Calculated properties

When calcium magnesium disilicate diopside is calculated with r²SCAN+U, the formation energy is -3.28 eV per atom. In experiments on it, the formation enthalpy is -3210.8 kJ/mol (diopside, 298.15 K). When ordered Ga0.125Al1.875SiSe (No. 5) is calculated with r²SCANh, the calculated band gap with spin-orbit coupling is 1.92 eV, the density is 2.96 g/cm³ and the energy above competing phases is 71 meV/atom. We ran r²SCAN on the Pd6Ca2Sb(001) surface (No. 12) and found that its work function is 3.90 eV. We ran HSE06 on CsK2Ho(PO4)2 (P-3m1) (remark: 4f levels left out) and found that its calculated band gap is 6.94 eV. We ran r²SCAN on AlNiHo (No. 189) (remark: 4f moments left out) and found that its magnetic moment is 0.00 μB per atom. We ran r²SCAN+rVV10 on the OsTcTi2(221) surface (No. 225) and found that its work function is 4.09 eV. When Cu3BiTe3 (No. 148) is calculated with r²SCAN+rVV10, the formation energy is -0.05 eV per atom. When a neutral Ge vacancy in Ge2AsTe4 (C2/m) (Ge-rich) is calculated with r²SCAN+rVV10, the formation energy is 0.15 eV. We ran HSE06 on Al27As26N (P1) and found that its formation energy is -0.61 eV per atom. We ran r²SCAN on Nb5Ra5O17 (No. 71) and found that its volume is 15.0 Å³ per atom. When Ni2Gd7Te2 (No. 44) is calculated with r²SCAN+rVV10, the shear modulus is 28 GPa and the Young's modulus is 73 GPa. When Be2TeSe (I-42d) is calculated with HSE06+D3, the formation energy is -0.67 eV per atom. We ran r²SCAN on LuYO4 (No. 8) and found that its shear modulus is 69 GPa and its Young's modulus is 181 GPa. We ran PBEsol on B2 RuSc (remark: with most of the surface rearranged) and found that its mean surface energy of the equilibrium shape is 2.08 J/m², its flatness of the equilibrium shape is 1, its elongation of the equilibrium shape is 1, its sphericity of the equilibrium shape is 0.97 and its formation energy of a 5 nm particle is -0.239 eV per atom. We ran r²SCAN+rVV10 on dipotassium oxalate (K2C2O4) (No. 14) and found that its calculated band gap is 3.11 eV. We ran r²SCAN on Mg2Sc2Y (No. 139) and found that its shear modulus is 25 GPa and its Young's modulus is 64 GPa. When the (111) surface of ScNi (Pm-3m) (no spin) is calculated with r²SCAN+rVV10, the surface energy is 1.87 J/m². When MoO5S (No. 2) is calculated with HSE06, the volume is 12.8 Å³ per atom. We ran r²SCAN on ZrW2O8 (C2/m) (remark: relaxed again to a c axis 8% longer than its try's; without LO-TO splitting) and found that its highest zone-center phonon is 1024 cm⁻¹. In experiments on ZrW2O8 (P213), the highest zone-centre phonon is 1030 cm⁻¹ (powder, 298 K, Raman). We ran r²SCAN on Ag6(TeO6)(O2) (R-3) and found that its bulk modulus is 46 GPa. We ran r²SCAN on hexagonal close-packed titanium and found that its elongation of the equilibrium shape is 1.06, its flatness of the equilibrium shape is 1, its share of the equilibrium shape on its main form of face is 28 %, its mean surface energy of the equilibrium shape is 2.132 J/m², its formation energy of a 5 nm particle is 0.301 eV per atom and its sphericity of the equilibrium shape is 0.97. Experiment gives Ti (P63/mmc) a mean surface energy of 1.7 J/m². We ran the study of doping limits (r²SCAN+rVV10, against HSE06's band edges) on Sn2Hg3Ag4Se9 (No. 1) and found that its p-type doping limit above the valence-band top is 0.40 eV and its n-type doping limit below the conduction-band bottom is -0.13 eV. When C4H4N8 (P21/c) is calculated with HSE06, the calculated band gap is 4.10 eV. When Zr2CN (No. 166) is calculated with r²SCAN, the density is 6.88 g/cm³, the energy above competing phases is 8 meV/atom, the cohesive energy is 7.47 eV/atom and the states at Fermi level is 0.25 per eV per atom.